DFT results

r2SCAN gives Ag4O3 (I41/amd) (remark: the magnetic order is undecided) a maximum local magnetic moment of 0.26 μB, a magnetisation μ0M of 0.00 T and a lowest energy among non-FM spin configurations, referenced to FM of -4 meV per magnetic atom. HSE06 predicts that La3CuGeS7 (P63) has a theoretical minimum vertical gap between the valence and conduction bands of 2.93 eV and a theoretical band gap with SOC of 2.69 eV. Experimentally, it has a band gap of 2.57 eV and a band gap of 2.57 eV (hexagonal, approximate value). r2SCAN gives interstitial boron (B_i) in Cu8Si (I4/mmm) a binding energy of a single interstitial B atom of -1.58 eV, an effective volume of one added boron atom of 10.5 Å³ and a M_tot(host cell + one B atom) − M_tot(host cell) of 0.00 μB. r2SCAN+rVV10 gives Ge3TeSe2 (Cm) a net spin moment of 0.0 μB per atom. r2SCAN+U predicts that NaCeMo2O8 (I-4) has a density of 4.93 g/cm³ and a decomposition energy (negative if stable) of -27 meV per atom. r2SCAN+rVV10 predicts that In2TeS4 (I4/m) has a formation enthalpy of -0.5 eV atom⁻¹. r2SCAN+rVV10 predicts that AgHg2AlSe4 (I-42m) has a formation enthalpy of -0.5 eV atom⁻¹. r2SCAN+rVV10, against HSE06's band edges predicts that interstitial nickel (Ni_i) in Ag2HgGeTeS3 (Cm) has a donor ionisation energy (EC − ED) of 0.30 eV and a deepest defect level measured from the nearest band edge of 0.30 eV.